## Nb2VMn3 [P4/mmm]
DFT-r2SCAN results
density of states within about 0.4 eV of the Fermi level: 0.391 states/eV per atom

## HfNb3C4 [Pm-3m]
DFT (LDA) results
remark: without LO-TO splitting
highest zone-center phonon frequency: 657 cm⁻¹

## Ir3PtGe4 [P4/mmm]
LAK results
density of states within about 0.2 eV of the Fermi level: 0.571 states/eV per atom

## MgAl2S4 [P-42m]
DFT-HSE06 results
formation energy: -1.32 eV per atom

## WMo2 [P-1]
HISS results
calculated band gap: 0.00 eV

## KLi2PS4 [I-42m]
DFT-r2SCAN results
hole mass (harmonic mean over directions): 1.221 m_e

## Au4Se4Br3Cl [P1]
DFT-HSE06 results
remark: doubtful: it includes the strain energy of another functional's geometry
formation energy: -0.20 eV per atom

## CaTiF6 [Fm-3m]
DFT-PBEsol results
volume: 17.4 Å³ per atom
experiment: CaTiF6 (R-3m): volume = 16.99 Å³/atom (diffraction)

## Ti2WNi [Fm-3m], +1% strain applied along the [001] axis
DFT-PBEsol results
lowest optical phonon at the zone centre (negative if imaginary): 185.2 cm⁻¹

## Ti2VAu [P4/mmm]
DFT-PBEsol results
resistivity at 300 K: 26.2 μΩ cm

## KNaPH [P3m1]
MACE-MPA-0 (machine-learned potential) results
volume: 22.9 Å³ per atom

## Al4P3As [P-4m2], -0.8% strain applied along the [100] axis
PET-OMat-S (machine-learned potential) results
mean lattice thermal conductivity at 300 K: 43.26 W/(m K)
lattice thermal conductivity across the c axis at 300 K: 49.29 W/(m K)
lattice thermal conductivity along the c axis at 300 K: 31.20 W/(m K)
mean lattice thermal conductivity at 300 K with a single isotope of each element: 43.26 W/(m K)

## Cd3Zn4S7 [R3m]
DFT-HSE06 results
calculated smallest direct gap: 2.426 eV
hole mass (harmonic mean over directions): 0.556 m_e

## In4O4I3Br [Cm]
HSE06+D3(BJ) results
remark: without LO-TO splitting
highest zone-center phonon frequency: 624 cm⁻¹

## Ti3AlCo4 [Im-3m]
r2SCAN+SOC results
calculated band gap: 0.00 eV

## Co2PdPt5 [I4/mmm], +2.4% strain applied along the [001] axis
HISS results
net magnetic moment: 0.91 μB per atom

## PdGa2 [I4/mcm]
DFT-HSE06 results
remark: without LO-TO splitting
highest zone-center phonon frequency: 243 cm⁻¹

## NaNCO [R3m], at 7.5 GPa
DFT-PBEsol results
mean electron effective mass: 0.61 electron masses

## In6PSb5 [P3m1]
DFT-r2SCAN results
remark: without LO-TO splitting
highest zone-center phonon frequency: 298 cm⁻¹

## Ba2Sr2Zn4Si3Ge [I4mm]
DFT-PBEsol results
formation energy: -0.42 eV per atom

## YBiO3 [R3c]
DFT-r2SCAN results
volume: 15.9 Å³ per atom

## MgCuInSn [P3m1]
DFT-r2SCAN results
volume: 22.0 Å³ per atom

## BTe [R-3m]
r2SCAN+D3(BJ) results
lowest optical phonon at the zone centre (negative if imaginary): 96.17 cm⁻¹
mean electronic relative permittivity: 8.828
mean lattice thermal conductivity at 300 K: 48.09 W/(m K)
lattice thermal conductivity across the c axis at 300 K: 70.75 W/(m K)
mean lattice thermal conductivity at 300 K with a single isotope of each element: 75.42 W/(m K)
long-wavelength refractive index (mean over directions): 2.971

## NbCoMo4 [Cmm2], on the lattice of NbWMo4
TPSS results
density of states within about 0.2 eV of the Fermi level: 0.908 states/eV per atom
spin polarisation near the Fermi level: -17.86 %
largest spin moment on one atom: 1.433 μB